Calculated properties

Pd12Au6Sn (R-3), (01-12) surface by r2SCAN => surface energy 1.50 J/m2
triclinic BiNiO(AsO4) (P-1), point defect V_Ni[0], Ni-rich conditions by r2SCAN+U => formation energy 5.30 eV
Nb4V2Si5 (Ibam), (010) surface by r2SCAN => work function 4.29 eV
rhombohedral Sc2AuZn16(01-15) surface (R3m) by r2SCAN => surface energy 1.21 J/m2
orthorhombic HgCdTeS (I2_12_12_1) by r2SCAN+rVV10 => shear modulus 14 GPa, Young's modulus 39 GPa
Y2ZnS4 (Fd-3m) by r2SCANh => volume 23.6 Å³/atom
orthorhombic terbium(III) telluride (Fddd) by HSE06 (remark: 4f levels left out) => theoretical least direct gap 1.06 eV, theoretical band gap with spin-orbit coupling 0.75 eV
monoclinic HfSnO4 (P2/c) by HSE06 => theoretical least direct gap 5.31 eV, theoretical band gap with spin-orbit coupling 5.27 eV, density 8.29 g/cm³, energy above competing phases 28 meV/atom
rhombohedral Ag4SnP10 (R3m) by r2SCAN => shear modulus 37 GPa, Young's modulus 94 GPa
orthorhombic Sc3TaO7 (Cmcm) by HSE06 => net magnetic moment 0.00 μB/atom
LiRu3Al4 (Im-3m), (110) surface by r2SCAN => surface energy 1.98 J/m2
Hg2CdTe2S (Cmc21) by SCAN => density 7.13 g/cm³, states at Fermi level 0.00 per eV per atom
tetragonal Hf4ZrN5(310) surface (I4/m) by PBEsol => surface energy 1.67 J/m2
tetragonal BaMoN2 (P4/nmm), non-spin-polarized by r2SCAN => volume 16.4 Å³/atom
V3Se4 (C2/m), (20-1) surface by r2SCAN => adsorption energy of H by r2SCAN 0.84 eV
monoclinic Na2PO3 (C2/m) by r2SCAN => net magnetic moment 0.00 μB/atom
Co2Pd3 (R-3m) by r2SCAN => formation energy 0.06 eV/atom
TiGe53 (F-43m) by r2SCAN => bulk modulus 71 GPa
hexagonal LaIr3Ge2(10-11) surface (P6/mmm) by r2SCAN+rVV10 => work function 4.42 eV
NaGaSiO4 (Pna21) by DD-r2SCANH with spin-orbit coupling => excess of the least direct gap over the band gap by DD-r2SCANH 0.05 eV
K3BiTe3 (P213) by r2SCAN => formation energy -0.96 eV/atom
orthorhombic UFeAl(122) surface (Amm2) by r2SCAN => surface energy 1.50 J/m2
monoclinic Ag2ZnSnTe3S (Cm), point defect V_Sn by the study of a defect in HSE06 (with r2SCAN+rVV10's lattice and size correction) => defect's donor level by HSE06, below the conduction-band bottom 0.44 eV, defect's acceptor level by HSE06, above the valence-band top 0.51 eV, defect's deepest level by HSE06, from the nearer band edge 0.12 eV
Ba2ZnSb2 (Ibam), temperature: 300, doping: 20 by scattering in proportion to the density of states in r2SCAN with spin-orbit coupling => Seebeck coefficient with 10²⁰ electrons per cm³ at 300 K, with scattering in proportion to the density of states -117 μV/K, Seebeck coefficient with 10²⁰ holes per cm³ at 300 K, with scattering in proportion to the density of states 60 μV/K
orthorhombic BaGd2O4 (Pnma) by r2SCAN => density 7.57 g/cm³, energy above competing phases -32 meV/atom, cohesive energy 6.54 eV/atom
Ba2HfS4 (I4/mmm), (001) surface by r2SCAN => ionization energy 4.67 eV
cubic GdPt3 (Pm-3m) by r2SCAN => largest atomic moment 7.01 μB, magnetisation 0.00 T, size of the spin polarisation at Fermi level 0.00 %, lead of parallel spins over the best other order -5 meV per magnetic atom
Ca7Sn3O2 (Cmmm), temperature: 1200 by PET-MAD, by heating in classical dynamics => temperature of its mean structure's first change of symmetry in dynamics under a universal potential 1088 K
delta′-strontium metasilicate (P2_1/c) by r2SCAN+rVV10 => volume 13.5 Å³/atom; vs lab value: SrSiO3 (C2/c): volume = 14.87 Å³/atom (293 K, diffraction)
cubic Sc3GaO (Pm-3m) by r2SCAN+rVV10 => mean surface energy of the equilibrium shape 1.524 J/m², share of the equilibrium shape on its main form of face 47 %, flatness of the equilibrium shape 1, elongation of the equilibrium shape 1, sphericity of the equilibrium shape 0.95, formation energy of a 5 nm particle -1.480 eV per atom
triclinic MnSb3C8N8H20F24 (P1) by HSE06 => theoretical band gap 1.76 eV
Be (P63/mmc), (11-20) surface by r2SCAN => work function 4.15 eV; vs lab value: Be (hcp, P63/mmc): work function = 4.98 eV